{"compound": "B4CF8", "space_group": "I-4", "method": "rev-vdW-DF2", "atomic volume [Å³/atom]": 13.6}
{"compound": "SrPb", "space_group": "Cmcm", "method": "r2SCAN meta-GGA", "atomic volume [Å³/atom]": 36.5, "measured": "volume = 35.66 Å³/atom (diffraction)"}
{"compound": "Co3Ni3Cu", "space_group": "Pmma", "method": "r2SCAN meta-GGA", "atomic volume [Å³/atom]": 10.7}
{"compound": "MgCoSb₂", "space_group": "P3", "method": "r2SCAN+rVV10", "atomic volume [Å³/atom]": 22.4}
{"compound": "CrFeGe", "space_group": "Pbcm", "method": "r2SCAN meta-GGA", "atomic volume [Å³/atom]": 13.7}
{"compound": "BiGaO₃", "space_group": "Pm", "method": "r2SCAN+rVV10", "atomic volume [Å³/atom]": 12.8}
{"compound": "Er2TiS5", "space_group": "P21/m", "method": "r2SCAN+rVV10", "atomic volume [Å³/atom]": 21.0}
{"compound": "Mg11Ni2Mn7Ge10O40", "space_group": "R-3m", "method": "r2SCAN+U", "atomic volume [Å³/atom]": 10.4}
{"compound": "Pt₂TiGe", "space_group": "Fm3̄m", "method": "r2SCAN meta-GGA", "atomic volume [Å³/atom]": 15.6}
{"compound": "SrSn₂", "space_group": "R3̄m", "method": "r2SCAN+rVV10", "atomic volume [Å³/atom]": 33.1}
{"compound": "Zn2Ga2O5", "space_group": "Cmcm", "method": "r2SCAN meta-GGA", "atomic volume [Å³/atom]": 11.6}
{"compound": "In₅C₁₀F₈", "space_group": "P1̄", "system": "spin-restricted", "method": "r2SCAN+rVV10", "atomic volume [Å³/atom]": 13.9}